First-principles data

Crystal & Space group & System & measured & Functional & Remark & Result \\
\hline
TaMoVCrC$_2$ & P4mm & - & - & GGA-PBEsol & - & N(E) within ~0.2 eV of E$_F$ 0.523 states/eV per atom \\
MnCoNiSn & F-43m & on the lattice of MnCoNiAl & unstrained MnCoNiSn (F-43m): saturation moment per atom = 1.2 μB (5 K, magnetisation isotherm to 50 kOe) & GGA-PBEsol & - & net magnetic moment μ 1.06 μB/atom \\
Cs2SrZnI2Br4 & I4/mmm & - & - & GGA-PBEsol & without LO-TO splitting & ω$_{max}$(Γ) 165 cm-1 \\
MgGeN$_2$ & I$\bar{4}$2d & - & - & PET-OMat-S (machine-learned potential) & - & compression modulus 144 GPa \\
CdSc$_4$Zr & P4/mmm & - & - & vdW-DF2 & - & atomic volume 24.3 Å3/atom \\
Rh$_4$IrAl$_5$ & P4/mmm & - & - & r²SCAN & - & basal-plane resistivity due to electron-phonon scattering at 300 K 5.134 μΩ cm; 300 K lattice-scattering resistivity along c 5.608 μΩ cm; total EPC strength λ 0.127; electronic mean free path ℓ at 300 K 56.84 nm \\
SrRhGa & P4/nmm & - & - & OFR2 & - & ΔH$_f$ -0.64 eV atom⁻¹ \\
L10 TiAl & - & uniaxially strained by -3% along [001] & - & r²SCAN & - & average lateral strain 1.031 % \\
Sc2TeSe3 & P1 & -4.5% biaxial strain in the (010) plane & - & GGA-PBEsol & - & total energy per atom referenced to zero strain 24.34 meV/atom; average in-plane normal stress (+ tensile, − compressive) -3.863 GPa \\
ordered Si$_{0.25}$Ge$_{0.75}$C & P$\bar{4}$3m & - & - & HSE & doubtful: it includes the strain energy of another functional's geometry & formation energy referenced to the F$\bar{4}$3m phases of SiC and GeC 5.420 meV/atom \\
ReAg8 & I4/mmm & - & - & HSEsol & - & atomic volume 16.8 Å3/atom \\
SrMgTe$_2$ & R$\bar{3}$m & - & - & GGA-PBEsol & without LO-TO splitting & ω$_{max}$(Γ) 218 cm-1 \\
CrSe$_2$ & Cmcm & - & - & r2SCAN+rVV10 & - & frequency of the highest optical mode at Γ in the computed cell 324.0 cm-1; maximum local spin moment 2.364 μ_B \\
HgGa4Bi4Se & R3m & - & - & PET-MAD-S 1.6 (machine-learned potential) & - & compression modulus 43 GPa \\
MnPtNi$_4$ & Cmmm & uniaxially strained by +0.75% along [100] & - & GGA-PBEsol & - & net magnetic moment μ 1.01 μB/atom \\
MgBeSn$_2$As$_4$ & I$\bar{4}$ & - & - & TM & doubtful & average electron effective mass 0.09 m_0 \\